AlGa₄InSb₆ (No. 8), -1.5% biaxial strain in the (001) plane by LDA => mean atomic volume 28 Å3/atom
wolframite-type scandium tantalate (No. 13) by MACE-MPA-0+D3(BJ) (machine-learned potential) => mean atomic volume 12 Å3/atom
Ti₂ZrHfS₈ (No. 35), +1% biaxial strain in the (001) plane by GFN1-xTB (tight binding) => mean atomic volume 21 Å3/atom
AgZn2GaO4 (P2/m), at 4 GPa by PET-OMat-S (machine-learned potential) => mean atomic volume 11 Å3/atom
Al₂TaSc (No. 31) by PBEsol => mean atomic volume 18 Å3/atom
SnSiO4 (F-43m), at 1 GPa by rigid-ion Morse (force field) => mean atomic volume 22 Å3/atom
vanadium monoxide (VO) (No. 166) by PBE => mean atomic volume 10 Å3/atom; vs expt.: VO (Fm-3m): volume = 8.57 Å³/atom (diffraction)
vanadium aluminum carbide MAX phase (No. 194), +1.2% uniaxial strain along [11-20] by SevenNet-l3i5 (machine-learned potential) => mean atomic volume 12 Å3/atom
W₄S₃Se₄Te (No. 156) by GFN1-xTB (tight binding) => mean atomic volume 18 Å3/atom
hcp Mn (P63/mmc) by MACE-MPA-0 (machine-learned potential) => mean atomic volume 11 Å3/atom; vs expt.: Mn (I-43m): volume = 12.21 Å³/atom (298 K, diffraction)
In2PSb (R-3m) by PBE => mean atomic volume 25 Å3/atom
Ga₂MnTi (No. 65), +1.5% biaxial strain in the (001) plane by SevenNet-l3i5 (machine-learned potential) => mean atomic volume 15 Å3/atom
L10 PtCo, spins alternating (100) planes by PBEsol => mean atomic volume 13 Å3/atom; vs expt.: PtCo (P4/mmm): volume = 13.34 Å³/atom (diffraction)
V₂SrP₄O₁₄ (No. 2), +0.75% uniaxial strain along [010] by PBEsol => mean atomic volume 12 Å3/atom
MoHfN₂ (No. 123) by PBE => mean atomic volume 11 Å3/atom
rock-salt SnP (Fm-3m) by PBE+D3(BJ) => mean atomic volume 21 Å3/atom